Relaxed structures from a DFT study of interstitial Si in GeTe (R3m)

They can include metastable forms and reference structures, such as a clean host or a free molecule. Learned potentials proposed many of the starting structures, and made any amorphous part.

A periodic cell (Ge25SiTe25, charge -2), relaxed in HSE06:
51
Lattice="0 0 -10.8076 10.4285 6.0209 -3.6025 0 -12.0418 -3.6025" pbc="T T T"
Te 10.425 -3.627 -16.544
Ge 10.364 -1.264 -14.578
Ge 8.197 -4.655 -14.403
Te 2.116 -6.04 -13.019
Te 4.241 -2.341 -12.931
Te 6.33 1.291 -12.936
Te 6.238 -5.994 -12.847
Te 8.437 -2.183 -12.841
Te 8.474 4.887 -11.859
Ge 4.12 -7.304 -11.004
Ge 6.109 -3.594 -10.973
Ge 8.262 0.021 -10.951
Ge 2.029 -3.58 -10.906
Ge 4.088 -0.059 -10.897
Ge 6.211 3.579 -10.811
Te 8.439 -4.773 -9.495
Te 4.101 -4.742 -9.462
Te 0.007 -4.698 -9.359
Te 6.265 -1.177 -9.414
Te 2.132 -8.394 -9.334
Te 2.07 -1.204 -9.34
Te 4.125 2.381 -9.215
Te 8.362 2.376 -9.243
Ge 6.16 -6.01 -7.455
Ge 0.049 -9.677 -7.42
Ge 4.097 -2.448 -7.374
Ge 10.378 1.059 -7.372
Ge 6.17 1.193 -7.402
Ge 8.342 4.812 -7.392
Ge 8.349 -2.484 -7.307
Ge 2.103 1.211 -7.284
Ge 2.111 -6.07 -7.238
Ge 0.07 -2.617 -7.199
Te 8.382 -0.11 -5.861
Te 6.236 3.599 -5.908
Te 6.367 -3.67 -5.76
Te 0.096 -7.203 -5.726
Te 4.288 -7.215 -5.735
Te 4.23 0.013 -5.733
Te 2.329 -3.647 -5.64
Te 0.134 0.073 -5.632
Ge 10.264 5.919 -4.089
Ge 4.149 -4.905 -3.754
Ge 2.075 -1.148 -3.818
Ge 8.308 2.305 -3.849
Ge 4.119 2.369 -3.817
Ge 1.997 -8.483 -3.691
Ge 6.231 -1.165 -3.635
Si 8.205 4.728 -3.471
Te 0.088 -2.353 -2.29
Te 2.166 1.244 -2.232

A periodic cell (Ge25SiTe25), relaxed in HSE06:
51
Lattice="0 0 -10.8076 10.4285 6.0209 -3.6025 0 -12.0418 -3.6025" pbc="T T T"
Ge 8.456 -4.927 -14.322
Te 6.278 1.114 -13.12
Te 0.121 -9.483 -13.026
Te 6.296 -6.079 -12.968
Te 2.162 -5.961 -13.025
Te 4.261 -2.42 -12.991
Te 8.436 -2.344 -12.996
Te 10.425 1.321 -13.012
Te 7.617 4.394 -13.031
Te 4.043 -9.706 -12.804
Si 9.693 5.594 -12.432
Ge 4.175 -7.255 -10.924
Ge 0.03 -7.165 -10.88
Ge 2.048 -3.556 -10.923
Ge 6.309 -3.615 -10.895
Ge 4.255 0.001 -10.89
Ge 8.369 0.025 -10.937
Ge 6.118 3.528 -10.81
Ge 10.385 3.762 -10.722
Te 4.178 -4.779 -9.48
Te 2.099 -8.411 -9.364
Te 2.271 -1.179 -9.412
Te 6.354 -1.176 -9.427
Te 8.308 2.463 -9.357
Te 8.404 -4.818 -9.337
Ge 6.077 -5.963 -7.462
Ge 2.039 -5.965 -7.331
Ge 8.379 -2.476 -7.328
Ge 4.241 -2.417 -7.281
Ge 2.147 1.235 -7.275
Ge 6.24 1.228 -7.326
Ge 8.402 4.841 -7.286
Ge 0.067 -9.619 -7.234
Te 4.11 -7.164 -5.92
Te 8.384 -0.019 -5.883
Te 0.039 -7.144 -5.793
Te 6.366 -3.677 -5.806
Te 2.191 -3.561 -5.799
Te 4.193 -0.001 -5.763
Te 6.242 3.603 -5.805
Te 0.03 0.01 -5.493
Ge 8.296 2.216 -3.862
Ge 0.225 -11.902 -3.789
Ge 4.177 2.407 -3.838
Ge 2.133 -8.357 -3.694
Ge 0.028 -4.776 -3.692
Ge 4.212 -4.811 -3.727
Ge 6.277 -1.279 -3.726
Ge 2.14 -1.16 -3.636
Te 2.21 1.27 -2.204
Te 0.035 -2.363 -2.131

A periodic cell (Ge25SiTe25, charge +4), relaxed in DD-RSH-CAM with forces of up to 0.11 eV/Å left:
51
Lattice="0 0 -10.8076 10.4285 6.0209 -3.6025 0 -12.0418 -3.6025" pbc="T T T"
Ge 8.315 -4.876 -14.758
Ge 10.409 -1.209 -14.694
Ge 2.112 -8.459 -14.404
Te 8.331 -2.39 -13.083
Te 6.296 -6.046 -12.989
Te 4.21 -2.426 -12.971
Te 6.24 1.157 -12.981
Te 0.016 -9.672 -12.918
Te 2.116 -6.038 -12.909
Te 8.322 4.762 -12.922
Si 10.427 -3.661 -12.337
Ge 4.437 -7.117 -11.153
Ge 10.367 3.314 -11.087
Ge 2.082 -3.695 -10.879
Ge 6.237 -3.633 -10.901
Ge 8.287 -0.062 -10.905
Ge 6.263 3.537 -10.911
Ge 4.23 -0.112 -10.786
Te 2.1 -8.471 -9.434
Te 0.027 -4.88 -9.382
Te 4.231 -4.849 -9.377
Te 8.391 2.378 -9.369
Te 6.335 -1.265 -9.314
Te 2.127 -1.25 -9.321
Te 4.214 2.374 -9.306
Te 8.31 -4.888 -9.173
Ge 2.11 1.118 -7.486
Ge 2.088 -6.089 -7.292
Ge 4.075 -2.486 -7.332
Ge 6.224 1.173 -7.278
Ge 8.356 4.738 -7.295
Ge 6.146 -6.136 -7.232
Ge 8.273 -2.493 -7.218
Ge 10.403 1.24 -7.187
Ge 0.045 -9.652 -6.374
Te 0.053 -0.093 -5.875
Te 2.075 -3.674 -5.777
Te 4.169 -0.018 -5.781
Te 6.301 3.607 -5.773
Te 4.151 -7.285 -5.703
Te 6.241 -3.679 -5.716
Te 8.37 -0.013 -5.721
Te 0.018 -7.107 -5.628
Ge 6.009 -1.175 -3.879
Ge 4.146 -4.843 -3.707
Ge 2.04 -1.291 -3.703
Ge 8.268 2.297 -3.73
Ge 4.156 2.377 -3.69
Ge 10.361 5.929 -3.615
Te 0.025 -2.381 -2.111
Te 2.235 1.089 -2.024

A periodic cell (Ge25SiTe25, charge +3, net moment 1 μB), relaxed in DD-RSH-CAM:
51
Lattice="0 0 -10.8076 10.4285 6.0209 -3.6025 0 -12.0418 -3.6025" pbc="T T T"
Ge 8.242 -4.921 -14.688
Ge 2.12 -8.455 -14.43
Te 8.322 -2.385 -13.098
Te 6.264 -6.064 -12.979
Te 4.209 -2.43 -12.98
Te 6.244 1.166 -12.986
Te 0.02 -9.669 -12.923
Te 2.128 -6.04 -12.917
Te 8.324 4.76 -12.92
Ge 0.016 -7.223 -11.093
Ge 4.341 -7.173 -11.073
Ge 10.372 3.353 -11.06
Ge 2.084 -3.688 -10.878
Ge 6.236 -3.649 -10.899
Ge 8.296 -0.068 -10.916
Ge 6.266 3.553 -10.925
Ge 4.228 -0.094 -10.795
Te 2.145 -8.444 -9.485
Te 0.031 -4.875 -9.379
Te 4.228 -4.844 -9.367
Te 8.387 2.378 -9.377
Te 6.34 -1.268 -9.324
Te 2.132 -1.249 -9.336
Te 4.218 2.385 -9.315
Te 8.266 -4.913 -9.122
Si 0.007 -9.677 -8.743
Ge 2.135 1.145 -7.491
Ge 2.097 -6.096 -7.292
Ge 4.088 -2.489 -7.331
Ge 6.231 1.171 -7.276
Ge 8.343 4.744 -7.296
Ge 6.168 -6.121 -7.238
Ge 8.278 -2.503 -7.222
Ge 10.417 1.23 -7.194
Ge 0.004 -9.677 -6.379
Te 0.052 -0.1 -5.893
Te 2.084 -3.675 -5.782
Te 4.176 -0.015 -5.779
Te 6.304 3.603 -5.764
Te 4.162 -7.28 -5.686
Te 6.241 -3.674 -5.715
Te 8.373 -0.008 -5.735
Te 0.017 -7.114 -5.628
Ge 6.045 -1.191 -3.856
Ge 4.162 -4.851 -3.722
Ge 2.042 -1.281 -3.711
Ge 8.272 2.308 -3.729
Ge 4.153 2.386 -3.69
Ge 10.354 5.939 -3.619
Te 0.025 -2.376 -2.118
Te 2.228 1.093 -2.024

A periodic cell (Ge25SiTe25, charge +2), relaxed in DD-RSH-CAM:
51
Lattice="0 0 -10.8076 10.4285 6.0209 -3.6025 0 -12.0418 -3.6025" pbc="T T T"
Te 10.258 -3.636 -16.037
Ge 4.115 -4.909 -14.407
Ge 8.374 -4.836 -14.403
Ge 10.356 -1.234 -14.377
Ge 8.357 2.315 -14.442
Te 4.134 -9.64 -12.974
Te 2.024 -6.108 -12.954
Te 8.382 4.817 -12.96
Te 4.161 -2.435 -12.934
Te 6.283 1.206 -12.935
Te 6.179 -6.084 -12.803
Te 8.284 -2.426 -12.848
Ge 4.285 -7.204 -10.965
Ge 2.068 -3.725 -10.868
Ge 6.138 -3.605 -10.89
Ge 4.202 -0.026 -10.929
Ge 8.305 -0.046 -10.881
Si 0.003 -0.582 -10.801
Ge 6.213 3.545 -10.805
Ge 10.411 3.533 -10.831
Te 8.189 -4.896 -9.389
Te 2.088 -1.218 -9.373
Te 2.096 -8.428 -9.282
Te 0.008 -4.789 -9.264
Te 4.145 -4.829 -9.305
Te 6.252 -1.205 -9.314
Te 8.339 2.385 -9.339
Te 10.404 5.976 -9.254
Ge 0.225 -9.565 -7.529
Ge 6.385 -5.997 -7.413
Ge 2.095 -6.033 -7.267
Ge 6.23 1.14 -7.262
Ge 10.414 1.057 -7.333
Ge 8.297 4.758 -7.31
Ge 4.192 -2.495 -7.229
Ge 2.031 1.152 -7.188
Ge 8.269 -2.443 -7.088
Te 0.027 -7.18 -5.772
Te 4.182 -7.247 -5.711
Te 6.223 -3.669 -5.689
Te 2.103 -3.625 -5.72
Te 4.194 -0.02 -5.695
Te 8.359 0.019 -5.703
Te 6.256 3.608 -5.744
Te 10.417 3.677 -5.66
Ge 0.08 -10.235 -4.285
Ge 2.29 -8.353 -3.924
Ge 4.335 2.426 -3.817
Ge 2.085 -1.284 -3.69
Ge 6.222 -1.254 -3.65
Te 2.295 1.196 -2.352

A periodic cell (Ge25SiTe25, charge +1, net moment 1 μB), relaxed in DD-RSH-CAM:
51
Lattice="0 0 -10.8076 10.4285 6.0209 -3.6025 0 -12.0418 -3.6025" pbc="T T T"
Te 10.408 -3.67 -16.578
Ge 10.404 -1.216 -14.498
Ge 8.32 -4.759 -14.383
Te 2.088 -6.017 -12.978
Te 4.231 -2.389 -12.957
Te 6.266 1.248 -12.981
Te 6.256 -6.033 -12.883
Te 8.392 -2.294 -12.879
Te 8.307 4.791 -12.185
Ge 4.114 -7.262 -10.98
Ge 2.01 -3.585 -10.941
Ge 6.226 -3.642 -10.931
Ge 8.317 -0.013 -10.866
Ge 4.11 -0.05 -10.845
Ge 6.183 3.561 -10.82
Te 2.087 -8.399 -9.367
Te 0.023 -4.75 -9.362
Te 4.2 -4.846 -9.399
Te 8.445 -4.74 -9.449
Te 2.027 -1.201 -9.372
Te 6.269 -1.212 -9.376
Te 4.071 2.347 -9.258
Te 8.337 2.405 -9.278
Ge 0.059 -9.598 -7.385
Ge 6.058 -5.953 -7.354
Ge 6.202 1.167 -7.376
Ge 8.357 4.819 -7.375
Ge 2.085 -6.031 -7.274
Ge 8.335 -2.498 -7.34
Ge 4.153 -2.433 -7.296
Ge 2.099 1.207 -7.313
Ge 10.396 1.185 -7.329
Ge 0.042 -2.466 -7.177
Te 6.202 3.578 -5.896
Te 0.049 -7.19 -5.754
Te 4.218 -7.247 -5.777
Te 6.33 -3.631 -5.757
Te 4.201 -0.024 -5.768
Te 8.34 0.028 -5.797
Te 2.211 -3.632 -5.676
Te 0.051 0.024 -5.666
Si 8.307 4.794 -3.867
Ge 2.151 -1.179 -3.783
Ge 8.302 2.197 -3.754
Ge 4.183 2.408 -3.779
Ge 4.149 -4.838 -3.659
Ge 6.253 -1.205 -3.673
Ge 2.016 -8.466 -3.643
Te 0.123 -2.366 -2.243
Te 2.155 1.238 -2.212
Ge 0.083 0.045 -0.359

A periodic cell (Ge25SiTe25, net moment 2 μB), relaxed in DD-RSH-CAM:
51
Lattice="0 0 -10.8076 10.4285 6.0209 -3.6025 0 -12.0418 -3.6025" pbc="T T T"
Te 10.408 -3.669 -16.582
Ge 10.39 -1.223 -14.522
Ge 8.284 -4.725 -14.385
Te 2.1 -6.035 -12.995
Te 6.293 1.268 -12.954
Te 6.249 -6.021 -12.856
Te 4.234 -2.374 -12.95
Te 8.403 -2.243 -12.855
Te 8.357 4.819 -12.036
Ge 4.114 -7.264 -10.985
Ge 6.193 -3.62 -10.951
Ge 2.029 -3.593 -10.936
Ge 4.09 -0.039 -10.886
Ge 8.298 -0.003 -10.902
Ge 6.174 3.558 -10.801
Te 8.441 -4.748 -9.466
Te 2.107 -8.402 -9.35
Te 4.162 -4.788 -9.419
Te 0.017 -4.738 -9.368
Te 2.029 -1.2 -9.378
Te 6.26 -1.193 -9.392
Te 8.344 2.396 -9.252
Te 4.084 2.356 -9.225
Ge 0.046 -9.622 -7.405
Ge 6.096 -5.975 -7.403
Ge 10.399 1.141 -7.352
Ge 6.2 1.165 -7.381
Ge 8.356 4.819 -7.368
Ge 2.095 -6.049 -7.272
Ge 8.339 -2.477 -7.334
Ge 4.141 -2.442 -7.319
Ge 2.096 1.206 -7.323
Ge 0.054 -2.517 -7.181
Te 6.22 3.587 -5.893
Te 4.246 -7.235 -5.751
Te 6.338 -3.64 -5.764
Te 4.208 -0.002 -5.751
Te 8.371 -0.032 -5.819
Te 0.065 -7.195 -5.746
Te 2.262 -3.646 -5.652
Te 0.074 0.038 -5.66
Ge 2.127 -1.18 -3.8
Ge 8.303 2.243 -3.804
Ge 4.161 2.396 -3.789
Ge 2.014 -8.492 -3.679
Ge 4.149 -4.864 -3.699
Ge 6.241 -1.186 -3.671
Si 8.276 4.777 -3.691
Te 0.113 -2.367 -2.259
Te 2.156 1.241 -2.222
Ge 0.002 -0.004 -0.411

A periodic cell (Ge25SiTe25), relaxed in DD-RSH-CAM:
51
Lattice="0 0 -10.8076 10.4285 6.0209 -3.6025 0 -12.0418 -3.6025" pbc="T T T"
Te 10.408 -3.653 -16.53
Ge 10.4 -1.218 -14.515
Ge 8.286 -4.707 -14.358
Te 2.088 -6.004 -12.975
Te 4.246 -2.376 -12.96
Te 6.282 1.261 -13.003
Te 6.255 -6.033 -12.86
Te 8.421 -2.262 -12.87
Te 8.416 4.856 -12.066
Ge 4.109 -7.278 -11.019
Ge 1.995 -3.573 -10.922
Ge 6.201 -3.63 -10.95
Ge 8.307 0.005 -10.864
Ge 6.205 3.577 -10.866
Ge 4.099 -0.094 -10.84
Te 2.079 -8.377 -9.37
Te 4.188 -4.846 -9.439
Te 8.448 -4.738 -9.446
Te 6.276 -1.22 -9.374
Te 0.007 -4.716 -9.35
Te 2.044 -1.21 -9.326
Te 4.082 2.351 -9.291
Te 8.338 2.408 -9.258
Ge 0.064 -9.62 -7.404
Ge 6.075 -5.989 -7.404
Ge 6.185 1.167 -7.416
Ge 8.344 4.812 -7.359
Ge 2.098 -6.048 -7.291
Ge 8.337 -2.514 -7.32
Ge 4.147 -2.433 -7.31
Ge 2.098 1.205 -7.303
Ge 10.389 1.154 -7.348
Ge 0.072 -2.522 -7.157
Te 6.182 3.562 -5.904
Te 0.068 -7.185 -5.755
Te 4.237 -7.238 -5.796
Te 4.218 -0.04 -5.766
Te 8.327 0.017 -5.841
Te 6.351 -3.66 -5.747
Te 2.25 -3.626 -5.667
Te 0.081 0.043 -5.64
Ge 10.418 6.011 -4.006
Ge 2.135 -1.165 -3.8
Ge 8.28 2.231 -3.808
Ge 4.152 2.392 -3.808
Ge 4.162 -4.858 -3.66
Ge 6.247 -1.186 -3.687
Si 8.267 4.769 -3.717
Ge 1.974 -8.454 -3.633
Te 0.126 -2.366 -2.24
Te 2.167 1.247 -2.212

A periodic cell (Ge25SiTe25, charge -1, net moment 1 μB), relaxed in DD-RSH-CAM:
51
Lattice="0 0 -10.8076 10.4285 6.0209 -3.6025 0 -12.0418 -3.6025" pbc="T T T"
Te 10.425 -3.633 -16.515
Ge 10.384 -1.273 -14.579
Ge 8.215 -4.648 -14.408
Te 2.108 -6.02 -12.983
Te 4.248 -2.361 -12.934
Te 6.311 1.273 -12.947
Te 6.252 -6.003 -12.843
Te 8.441 -2.22 -12.844
Te 8.468 4.884 -11.952
Ge 4.113 -7.286 -11.018
Ge 6.141 -3.61 -10.982
Ge 2.009 -3.58 -10.916
Ge 4.091 -0.074 -10.876
Ge 8.279 0.013 -10.917
Ge 6.21 3.578 -10.846
Te 8.449 -4.756 -9.468
Te 4.135 -4.775 -9.449
Te 6.278 -1.192 -9.381
Te 2.12 -8.378 -9.336
Te 0.007 -4.712 -9.341
Te 2.065 -1.203 -9.307
Te 4.115 2.376 -9.24
Te 8.36 2.387 -9.237
Ge 0.059 -9.661 -7.427
Ge 6.102 -6.003 -7.429
Ge 4.097 -2.425 -7.375
Ge 10.382 1.094 -7.381
Ge 6.18 1.177 -7.417
Ge 8.345 4.815 -7.386
Ge 2.096 -6.059 -7.272
Ge 8.338 -2.503 -7.312
Ge 2.101 1.209 -7.298
Ge 0.083 -2.612 -7.203
Te 6.224 3.592 -5.901
Te 8.369 -0.058 -5.846
Te 0.083 -7.19 -5.728
Te 4.262 -7.223 -5.744
Te 6.356 -3.666 -5.738
Te 4.237 -0.002 -5.737
Te 2.302 -3.626 -5.641
Te 0.118 0.064 -5.633
Ge 10.301 5.942 -4.086
Ge 2.096 -1.146 -3.827
Ge 8.287 2.253 -3.823
Ge 4.133 2.379 -3.818
Ge 1.985 -8.47 -3.673
Ge 4.152 -4.887 -3.715
Ge 6.234 -1.185 -3.672
Si 8.204 4.73 -3.575
Te 0.108 -2.352 -2.265
Te 2.177 1.253 -2.208

A periodic cell (Ge25SiTe25, charge -2), relaxed in DD-RSH-CAM:
51
Lattice="0 0 -10.8076 10.4285 6.0209 -3.6025 0 -12.0418 -3.6025" pbc="T T T"
Te 10.424 -3.633 -16.531
Ge 10.369 -1.267 -14.599
Ge 8.195 -4.641 -14.412
Te 2.119 -6.039 -13.004
Te 4.236 -2.344 -12.915
Te 6.326 1.286 -12.921
Te 6.236 -5.997 -12.829
Te 8.438 -2.188 -12.833
Te 8.477 4.888 -11.877
Ge 4.118 -7.301 -11.015
Ge 6.115 -3.594 -10.982
Ge 8.263 0.025 -10.963
Ge 2.029 -3.583 -10.92
Ge 4.087 -0.057 -10.912
Ge 6.204 3.575 -10.825
Te 8.438 -4.765 -9.478
Te 4.103 -4.746 -9.446
Te 6.266 -1.174 -9.399
Te 2.13 -8.394 -9.321
Te 0.011 -4.713 -9.347
Te 2.065 -1.203 -9.327
Te 4.129 2.383 -9.206
Te 8.359 2.376 -9.226
Ge 6.156 -6.004 -7.456
Ge 0.052 -9.669 -7.431
Ge 4.096 -2.442 -7.395
Ge 10.38 1.064 -7.381
Ge 6.172 1.189 -7.414
Ge 8.343 4.812 -7.398
Ge 2.106 -6.071 -7.255
Ge 8.346 -2.483 -7.322
Ge 2.105 1.212 -7.302
Ge 0.082 -2.626 -7.208
Te 6.231 3.596 -5.888
Te 8.379 -0.106 -5.845
Te 0.091 -7.207 -5.71
Te 4.282 -7.215 -5.72
Te 6.356 -3.66 -5.748
Te 4.229 0.011 -5.72
Te 2.325 -3.644 -5.633
Te 0.13 0.07 -5.624
Ge 10.28 5.928 -4.088
Ge 4.154 -4.906 -3.766
Ge 2.084 -1.149 -3.829
Ge 8.312 2.298 -3.85
Ge 4.118 2.369 -3.835
Ge 1.997 -8.484 -3.707
Ge 6.227 -1.17 -3.652
Si 8.208 4.73 -3.494
Te 0.094 -2.357 -2.273
Te 2.164 1.243 -2.217

A periodic cell (Ge25SiTe25), relaxed in DD-RSH-CAM:
51
Lattice="0 0 -10.8076 10.4285 6.0209 -3.6025 0 -12.0418 -3.6025" pbc="T T T"
Ge 8.447 -4.926 -14.338
Te 6.277 1.118 -13.103
Te 0.12 -9.484 -13.009
Te 2.166 -5.958 -13.014
Te 4.262 -2.425 -12.975
Te 8.438 -2.347 -12.985
Te 10.425 1.324 -12.996
Te 7.626 4.399 -13.028
Te 6.293 -6.08 -12.948
Te 4.051 -9.701 -12.797
Si 9.711 5.604 -12.434
Ge 8.369 0.031 -10.952
Ge 4.171 -7.255 -10.938
Ge 0.034 -7.163 -10.894
Ge 2.043 -3.554 -10.937
Ge 6.311 -3.617 -10.909
Ge 4.253 -0.001 -10.906
Ge 6.114 3.526 -10.82
Ge 10.382 3.754 -10.737
Te 4.174 -4.778 -9.469
Te 2.27 -1.18 -9.395
Te 6.357 -1.173 -9.416
Te 2.097 -8.412 -9.346
Te 8.404 -4.822 -9.324
Te 8.306 2.46 -9.337
Ge 6.081 -5.96 -7.476
Ge 2.038 -5.967 -7.342
Ge 8.379 -2.481 -7.342
Ge 4.244 -2.413 -7.294
Ge 2.144 1.232 -7.29
Ge 6.237 1.225 -7.341
Ge 8.397 4.838 -7.301
Ge 0.069 -9.616 -7.248
Te 4.113 -7.167 -5.903
Te 8.382 -0.024 -5.872
Te 0.035 -7.141 -5.777
Te 6.368 -3.678 -5.789
Te 2.189 -3.558 -5.788
Te 6.239 3.601 -5.787
Te 4.191 -0.002 -5.745
Te 0.031 0.011 -5.482
Ge 8.301 2.218 -3.875
Ge 4.177 2.407 -3.85
Ge 0.223 -11.903 -3.815
Ge 2.13 -8.357 -3.71
Ge 0.027 -4.773 -3.705
Ge 4.217 -4.815 -3.742
Ge 6.274 -1.279 -3.737
Ge 2.144 -1.16 -3.65
Te 2.207 1.269 -2.183
Te 0.032 -2.361 -2.118

A periodic cell (Ge25SiTe25, charge +1, net moment 1 μB), relaxed in HSE06:
51
Lattice="0 0 -10.8076 10.4285 6.0209 -3.6025 0 -12.0418 -3.6025" pbc="T T T"
Ge 8.327 -4.837 -14.446
Te 4.297 -2.392 -13.053
Te 0.054 -9.643 -12.981
Te 2.086 -6.019 -13.026
Te 6.268 -6.03 -12.985
Te 8.412 -2.388 -12.971
Te 6.322 1.238 -13.046
Te 8.38 4.81 -13.01
Ge 4.238 0.085 -11.157
Ge 2.004 -3.737 -11.024
Si 2.021 -1.129 -11.02
Ge 0.003 -7.199 -10.859
Ge 4.14 -7.187 -10.866
Ge 6.164 -3.578 -10.928
Ge 10.407 -3.623 -10.913
Ge 8.266 -0.052 -10.841
Ge 6.194 3.567 -10.821
Ge 10.343 3.569 -10.794
Ge 2.059 -10.802 -10.741
Te 6.257 -8.402 -9.398
Te 0.007 -4.752 -9.425
Te 8.397 -4.848 -9.392
Te 4.174 -4.736 -9.394
Te 6.191 -1.204 -9.407
Te 4.146 2.348 -9.397
Te 2.135 -8.293 -9.286
Te 8.231 2.329 -9.26
Te 10.419 6.001 -9.283
Te 2.029 -1.213 -8.559
Ge 4.238 -9.578 -7.388
Ge 10.381 1.153 -7.352
Ge 8.288 4.784 -7.365
Ge 2.063 -6.042 -7.258
Ge 6.226 -6.008 -7.283
Ge 10.191 -5.907 -7.328
Ge 8.31 -2.424 -7.272
Ge 6.269 1.212 -7.297
Ge 4.209 -2.447 -7.146
Te 2.201 -10.761 -5.884
Te 10.394 3.552 -5.905
Te 0.003 -7.242 -5.795
Te 4.215 -7.193 -5.782
Te 8.363 -0.023 -5.776
Te 2.087 -3.621 -5.686
Te 6.367 -3.645 -5.689
Te 4.215 0.017 -5.674
Ge 6.328 -1.181 -3.752
Ge 8.352 2.423 -3.775
Ge 2.075 -8.491 -3.724
Ge 4.136 -4.84 -3.709
Ge 2.12 -1.205 -3.748

A periodic cell (Ge25SiTe25, charge +1, atomic moments summing to 0.6 μB), relaxed in r2SCAN+rVV10:
51
Lattice="0 0 -10.8076 10.4285 6.0209 -3.6025 0 -12.0418 -3.6025" pbc="T T T"
Ge 8.334 -4.839 -14.45
Te 4.315 -2.39 -13.064
Te 0.071 -9.643 -12.964
Te 2.104 -6.027 -13.026
Te 6.282 -6.035 -12.986
Te 8.43 -2.383 -12.965
Te 6.339 1.241 -13.044
Te 8.402 4.816 -12.997
Ge 4.2 0.064 -11.178
Ge 8.29 -7.251 -10.987
Ge 1.996 -3.718 -11.037
Si 2.008 -1.137 -10.958
Ge 0.011 -7.191 -10.868
Ge 4.146 -7.181 -10.878
Ge 6.167 -3.587 -10.933
Ge 10.402 -3.622 -10.923
Ge 8.259 -0.064 -10.849
Ge 6.192 3.558 -10.834
Ge 10.34 3.565 -10.799
Ge 2.059 -10.784 -10.743
Te 6.272 -8.403 -9.396
Te 8.399 -4.837 -9.4
Te 0.02 -4.741 -9.415
Te 4.184 -4.731 -9.389
Te 6.199 -1.215 -9.394
Te 4.16 2.345 -9.385
Te 2.154 -8.286 -9.281
Te 8.246 2.329 -9.262
Te 2.06 -1.208 -8.509
Ge 4.248 -9.575 -7.404
Ge 10.392 1.15 -7.363
Ge 2.061 -6.04 -7.262
Ge 6.232 -6.014 -7.293
Ge 10.206 -5.91 -7.33
Ge 8.312 -2.427 -7.282
Ge 6.281 1.209 -7.309
Ge 4.233 -2.458 -7.14
Te 10.403 3.555 -5.917
Te 0.014 -7.241 -5.789
Te 4.229 -7.192 -5.78
Te 8.381 -0.027 -5.768
Te 2.103 -3.629 -5.671
Te 6.387 -3.648 -5.678
Te 0 -0.013 -5.666
Te 4.243 0.025 -5.661
Ge 2.132 -1.201 -3.766
Ge 6.34 -1.176 -3.768
Ge 8.354 2.425 -3.78
Ge 2.078 -8.498 -3.723
Ge 4.138 -4.842 -3.717
Te 2.217 1.281 -2.289
